formula & symmetry & system & measured & method & result \\
\hline
Be2 Cr1 H1 O4 & R-3m & - & - & r2SCAN+rVV10 & magnetic moment per atom 0.00 Bohr magnetons per atom \\
K$_2$CoFeO$_4$ (potassium cobalt iron oxide) & I-4 & double counting: following, kelvin: 600 & - & PBEsol+DMFT at 600 K, paramagnetic & PM-phase electronic gap within DMFT 2.8 eV; largest PM-state long-lived site magnetic moment along one axis calculated with DMFT 4.6 Bohr magnetons; largest equal-time local moment ⟨m_z²⟩^(1/2) from dynamical mean-field theory (DMFT) 4.62 Bohr magnetons \\
silver tetrafluoroaurate & I4/mcm & - & - & HSE06 & computed band gap 3.47 eV \\
Cd1 Cl2 Cs2 I2 & I4/mmm & - & - & HSEsol & computed E$_g$^dir 3.47 eV; computed SOC-corrected band gap 3.14 eV; crystal density 4.41 g cm⁻³; ΔE vs. competing phases -5 meV per atom \\
EuH2S2 & P-3m1 & - & - & r2SCAN+rVV10 & formation energy -1.02 eV per atom \\
SrLaN$_2$ (strontium lanthanum nitride) & C2/m & - & - & r2SCAN & magnetic moment per atom 0.00 Bohr magnetons per atom \\
lithium tetrafluoroaurate & C2/c & - & volume = 12.22 Å³/atom (diffraction) & r2SCAN & mean atomic volume 13.4 Å^3/atom \\
HfNiBe4 & P-6m2 & - & - & r2SCAN & formation energy -0.35 eV per atom \\
K4PdTeSe4 & Pmmm & - & - & HSE06 & computed band gap 1.00 eV \\
Cs2CrS2 & Ibam & - & - & r2SCAN+rVV10 & magnetic moment per atom 0.00 Bohr magnetons per atom \\
Hf2NiGa8 & P4/mmm & - & - & r2SCAN & formation energy -0.37 eV per atom \\
Ge1 Mn2 O6 & P4$_2$/mnm & - & - & r2SCAN & degree of spin polarisation of a current flowing in the best direction 0.0 %; maximum altermagnetic splitting ΔE$_{max}$ 0.00 eV; mean altermagnetic spin-splitting energy ⟨ΔE⟩ 0.000 eV; altermagnetic (AM) stabilisation energy ΔE = min(E$_{non}$-AM) − min(E$_{AM}$) -7.3 meV per magnetic atom \\